GGA-PBE gives C3Nb2Ta (C2/c) a volume of 11.3 Å³ per atom.

rev-vdW-DF2 gives Ca3Cl2Cu2O4 (I4/mmm) a volume of 14.3 Å³ per atom.

r2SCAN meta-GGA gives TiTaN2 (I41/amd) a volume of 10.1 Å³ per atom.

r2SCAN+D4 predicts that Bi2Te (P-3m1) has a volume of 34.7 Å³ per atom.

GGA-PBE predicts that CuH2KO2 (Amm2) (at a pressure of 6 GPa) has a volume of 10.7 Å³ per atom.

GGA-PBE gives H6MgTl2Zn (Fm-3m) (+1.6% isotropic strain within the (110) plane) a volume of 13.2 Å³ per atom.

MACE-MPA-0 (machine-learned potential) gives AlIn2O6Sc (R3) a volume of 11.6 Å³ per atom.

PET-OMat-S (machine-learned potential) gives In3Sb (Pm-3m) a volume of 28.6 Å³ per atom.

GGA-PBEsol gives LaNbO4 (P-4m2) (at 8 GPa) a volume of 11.8 Å³ per atom. Experiment gives LaNbO4 (C2/c) at ambient pressure a volume of 13.85 Å³/atom (diffraction).

WC predicts that AuF3Mg (Pm-3m) has a volume of 12.2 Å³ per atom.

rev-vdW-DF2 predicts that MoReS8Sn2 (P3m1) has a volume of 20.1 Å³ per atom.

MACE-MPA-0 (machine-learned potential) predicts that GePt2 (P6_3/mmc) has a volume of 15.7 Å³ per atom.

GGA-PBE gives Ga2O6Zn3 (R3m) a volume of 11.6 Å³ per atom.

PET-MAD-S 1.6 (machine-learned potential) predicts that AlAs2Ga (P3m1) has a volume of 22.9 Å³ per atom.

r2SCAN meta-GGA gives MgO5Zn4 (Cm) (+0.5% isotropic strain within the (100) plane) a volume of 11.9 Å³ per atom.

PET-OMat-S (machine-learned potential) gives GeSiV (F222) a volume of 13.8 Å³ per atom.

r2SCAN meta-GGA predicts that NiRu11 (Pmm2) has a volume of 13.3 Å³ per atom.

GGA-PBE predicts that WMoN2 (P63/mmc) has a volume of 10.2 Å³ per atom.

r2SCAN meta-GGA predicts that CsCl-type ruthenium monosilicide has a volume of 12.5 Å³ per atom.

GFN1-xTB (tight binding) predicts that SnGeSi4N8 (Pm) (-1.5% biaxial strain in the (001) plane) has a volume of 11.4 Å³ per atom.

revPBE+D3(BJ) gives chalcopyrite CuGaSe2 (I-42d) a volume of 21.5 Å³ per atom. Experiment gives it a volume of 21.76 Å³/atom (293 K, diffraction).

r2SCAN meta-GGA predicts that C2HfZr (R-3m) has a volume of 12.8 Å³ per atom.

PET-OMat-S+D3(BJ) (machine-learned potential) gives Al4PS3Sb (P-6m2) (at a pressure of 8 GPa) a volume of 18.5 Å³ per atom.

GGA-PBEsol gives beta-trisilicon tetranitride a volume of 10.4 Å³ per atom. Experiment gives it a volume of 10.39 Å³/atom (150 K, diffraction).

EAM (force field) gives CoFe3Ni2 (C2/m) (-1% [001] uniaxial strain) a volume of 11.3 Å³ per atom.

PET-OMat-S (machine-learned potential) gives AgBiGe2P4 (I-4) a volume of 23.9 Å³ per atom.

DFT-LDA predicts that YAl3O6 (R3) has a volume of 9.4 Å³ per atom.

r2SCAN+rVV10 gives NbS4W (P-6m2) a volume of 18.8 Å³ per atom.

GGA-PBEsol gives thortveitite-type In2Ge2O7 (C2/m) a volume of 13.0 Å³ per atom. When it is measured, the volume is 12.73 Å³/atom (300 K, diffraction).

GGA-PBE gives CoRuSi4 (R-3m) (at a pressure of 3 GPa) a volume of 13.7 Å³ per atom.

GGA-PBE predicts that C5HfNbTa3 (Imm2) (-0.75% isotropic strain within the (001) plane) has a volume of 11.3 Å³ per atom.

GGA-PBEsol predicts that Co2AgPd (P2/m) (spins alternating (100) planes) has a volume of 13.2 Å³ per atom.